In the lab, Sb2Se3 (Pnma) shows a formation enthalpy of -128 kJ/mol (at 298.15 K, by direct synthesis calorimetry). At the LAK level, orthorhombic Sb2Se3 in Pnma shows a ΔH_f of -0.2 eV atom⁻¹.
As measured, AgGeYb (P-62m) has a = 7.05, c = 4.14 Å (hexagonal ZrNiAl-type, 300 K, diffraction). According to SCAN, AgGeYb in P-62m, No. 189 has a unit-cell parameter a of 6.988 Å and a unit cell dimension c of 4.246 Å.
According to r2SCAN+D4, AsYb in Fm-3m, No. 225 (remark: in its own antiferromagnetic order) has a total magnetic moment per atom of 0.0 μ_B/atom.
In the lab, BeO (P63mc) shows a volume of 6.90 Å³/atom (diffraction). According to BLYP, wurtzite BeO in P63mc has a volume of 7 Å3/atom.
At the BLYP level, orthorhombic FeO3Y shows a ΔH_f of -2.5 eV atom⁻¹.
According to optB86b-vdW, rocksalt BaSe in Fm-3m, No. 225 has a c33 of 93.9 GPa, a c44 of 14.9 GPa and a c66 of 14.9 GPa.
In experiments on Na2O (Fm-3m), the volume is 14.25 Å³/atom (diffraction). At the DFT-PBE level, Na2O in Fm-3m, No. 225 shows a volume of 15 Å3/atom.
At the DFT (LDA) level, Ga2O4Sr in P2_1/c, No. 14 shows a unit-cell parameter a of 8.232 Å, a length of lattice vector b of 8.852 Å, a unit cell dimension c of 10.554 Å and a unit cell parameter beta of 93.98 degrees.
According to DFT-HSE06, B6Na3O13V in P2_12_12_1, No. 19 (remark: it relaxed far from the starting structure) has a calculated smallest direct gap of 5.40 eV.
In the lab, Ga5Gd3O12 (Ia-3d) shows a bulk modulus of 168 GPa (garnet, single crystal, from measured elastic constants, Brillouin scattering). At the DFT-r2SCAN level, Ga5Gd3O12 garnet shows a bulk elastic modulus of 174 GPa.
According to LAK, AgRb2S4V in Fddd, No. 70 has a ΔH_f of -1.2 eV atom⁻¹.
According to rVV10, dwornikite (NiSO4·H2O) has a spin contribution to the Ni magnetic moment of 1.60 μ_B.
According to DFT-HSE06, orthorhombic EuF3 has a spin contribution to the Eu magnetic moment of 5.89 μ_B.
According to r2SCAN+rVV10, Tl2CeP2S7 in P21/c has a calculated band gap E_g of 0.9 eV.
As measured, CdO (Fm-3m) has a zone-centre LO phonon of 527 cm⁻¹ (cubic). At the vdW-DF-cx level, CdO in Fm-3m (remark: the same as without the splitting, since it is a metal in vdW-DF-cx) shows a top Γ-point phonon frequency ν_max with the long-range dipole-dipole (LO-TO) correction of 260 1/cm.
In experiments on CaO3Sn (Pnma), the optical gap is 4.44 eV (at an unstated temperature). According to HSEsol, perovskite CaO3Sn has a calculated band gap E_g of 4.4 eV.
At the vdW-DF2 level, MnAl2O4 spinel in Fd-3m shows a calculated band gap E_g of 2.3 eV.
At the r2SCANh level, cubic F3Sc shows an electronic part of the relative permittivity (ε_el) of 2.05.
According to DFT (LDA), Ba2GaSe4 in P2_1/c, No. 14 has a ΔH_f of -1.5 eV atom⁻¹.
According to BEEF-vdW, CuNb2Se12Tl3 in P2_1/c, No. 14 has a unit-cell parameter a of 9.919 Å, a length of lattice vector b of 13.985 Å, a unit cell dimension c of 17.543 Å and a unit cell parameter beta of 118.59 degrees.
At the r2SCANh level, Bi2Mo3O12 in P21/c shows a unit-cell parameter a of 7.692 Å, a length of lattice vector b of 11.455 Å, a unit cell dimension c of 11.957 Å and a unit cell parameter beta of 114.69 degrees.
At the OFR2 level, FHg in I4/mmm, No. 139 shows a calculated smallest direct gap of 2.67 eV.
According to DFT-PBE, half-Heusler PtSbY has a ΔH_f of -1.2 eV atom⁻¹.
In experiments on CaMoO4 (I41/a), the band gap is 4.5 eV (tetragonal scheelite, single crystal, optical absorption). At the r2SCANh level, powellite (CaMoO4) (structure relaxed at the r²SCAN level) shows a calculated band gap E_g of 4.7 eV.
In the lab, FRb (Fm-3m) shows a volume of 22.43 Å³/atom (diffraction). At the DFT-HSE06 level, B1 FRb shows a volume of 23 Å3/atom.
According to r2SCAN0, kyawthuite (BiSbO4) in C2/c has a ΔH_f of -1.5 eV atom⁻¹.
At the HSEsol level, Au3Hf in Pmmn, No. 59 shows a volume of 17 Å3/atom.
As measured, TiS3 (P21/m) has a highest zone-centre phonon of 559 cm⁻¹ (type B, Ag diatomic stretching mode, Raman scattering). According to B3LYP, TiS3 in P21/m (remark: it relaxed far from the starting structure; without LO-TO splitting) has a highest optical phonon frequency at Γ of 572 1/cm.
At the revPBE level, CdCl2-type Cl2Ni (remark: it relaxed far from the starting structure) shows an electronic part of the relative permittivity (ε_el) of 3.49.
Experimentally, Ge (Fd-3m) has a = 5.658 Å (diamond, table headed low temperature). At the SCAN level, diamond-cubic Ge in Fd-3m shows a unit-cell parameter a of 5.669 Å.
According to AM05, double perovskite AgBr6Cs2Tl has a volume of 34 Å3/atom.
In experiments on F2Hg (Fm-3m), the formation enthalpy is -400 kJ/mol (298 K). According to MACE-MPA-0 (a learned potential that was trained on PBE), at its own relaxed structure and not DFT's, fluorite-type F2Hg has a ΔH_f of -1.4 eV atom⁻¹.